Task: estimate the DFT-PBEsol result for Cu incorporated on the Mo sublattice (site 2 of 2) in β′-molybdic oxide (1 in 8) (remark: doubtful).
Answer: calculated widest gap near the Fermi level 0.544 eV
Experimentally, undoped MoO3 (Pnma) has a band gap of 2.9 eV.

Q: What does DFT-HSE06 give for P substituting for Se in YSeF [Pnma] (1 in 8)?
A: The calculated widest gap near the Fermi level is 1.957 eV, the calculated gap between filled and empty levels is 0.603 eV, the net spin moment of the cell is 0.999 μB and the largest spin moment on one atom is 0.336 μB.

Q: What does HISS give for Re incorporated on the Ru sublattice (next to 5 As and 1 P) in Ru2As3P [Pm] (1 in 8) (remark: doubtful)?
A: The calculated widest gap near the Fermi level is 0.608 eV.

Task: estimate the HSE06+D3(BJ) result for P incorporated on the Se sublattice (site 1 of 2) in Mo2S3Se [R3m] (1 in 6) (remark: doubtful: the run may have ended in a false, metastable or unconverged electronic or spin state).
Answer: calculated widest gap near the Fermi level 0.210 eV, calculated gap between filled and empty levels 0.000 eV, net spin moment of the cell 0.000 μB and largest spin moment on one atom 0.081 μB
Experiment gives Mo2S3Se (alloy, P63/mmc) an optical gap of 1.79 eV (1 layer, photoluminescence).

Q: What does OFR2 give for MgB4 (magnesium tetraboride) [Pnma]?
A: The calculated widest gap near the Fermi level is 0.370 eV and the calculated gap between filled and empty levels is 0.370 eV.

Q: What does DFT-r2SCAN give for LaOH [R-3m]?
A: The calculated widest gap near the Fermi level is 3.397 eV and the calculated gap between filled and empty levels is 3.397 eV.

Task: estimate the DFT-r2SCAN result for Bi substituting for S in Ag4TeO4S [P213] (1 in 4).
Answer: calculated widest gap near the Fermi level 0.601 eV and calculated gap between filled and empty levels 0.000 eV

Q: What does HSE03 give for F incorporated on the O sublattice (site 2 of 3) in Cs2LiMnO4 [Cmc21] (1 in 16)?
A: The calculated widest gap near the Fermi level is 3.238 eV, the calculated gap between filled and empty levels is 3.238 eV, the net spin moment of the cell is 9 μB and the largest spin moment on one atom is 2.455 μB.

Q: What does DFT-HSE06 give for Ca substituting for Rb in Rb2CdSnCl6 [R-3] (1 in 8)?
A: The calculated widest gap near the Fermi level is 3.018 eV and the calculated gap between filled and empty levels is 0.000 eV.

Q: What does GW (G₀W₀@r²SCAN) give for a neutral O vacancy (site 2 of 8) in Mg2Cd3Zn3O8 [Pm] (32-atom cell)?
A: The calculated widest gap near the Fermi level is 1.590 eV and the calculated gap between filled and empty levels is 1.590 eV.

Q: What does PBE0 give for AgNO3 (silver(I) nitrate) [R-3c]?
A: The calculated widest gap near the Fermi level is 4.143 eV and the calculated gap between filled and empty levels is 4.143 eV.

Q: What does PBE0 give for Ba3SrNb2O9 [P-3m1]?
A: The calculated widest gap near the Fermi level is 5.211 eV and the calculated gap between filled and empty levels is 5.211 eV.

Q: What does DFT-HSE06 give for I incorporated on the Se sublattice (site 3 of 3) in Cu2ZnSiSe4 (copper zinc silicon selenide) [Pmn21] (1 in 16)?
A: The calculated widest gap near the Fermi level is 1.222 eV and the calculated gap between filled and empty levels is 0.000 eV.
In experiments on undoped Cu2ZnSiSe4 (wurtz-stannite, Pmn21), the band gap is 2.2 eV (indirect, E parallel to c, extrapolated to 0 K).

Q: What does DFT-HSE06 give for P incorporated on the S sublattice (site 8 of 8) in Cd2HgZn5S8 [Cm] (6.25% P)?
A: The calculated widest gap near the Fermi level is 1.866 eV and the calculated gap between filled and empty levels is 0.000 eV.

Q: What does HSE12s give for a neutral Se vacancy (site 1 of 2) in Cu2ZnSiSe3Te [Cm] (32-atom cell)?
A: The calculated widest gap near the Fermi level is 1.444 eV and the calculated gap between filled and empty levels is 1.444 eV.

Q: What does SCAN+rVV10 give for Pb incorporated on the In sublattice in GdInO3 (gadolinium indate) [P63cm] (1 in 6)?
A: The calculated widest gap near the Fermi level is 0.849 eV and the calculated gap between filled and empty levels is 0.034 eV.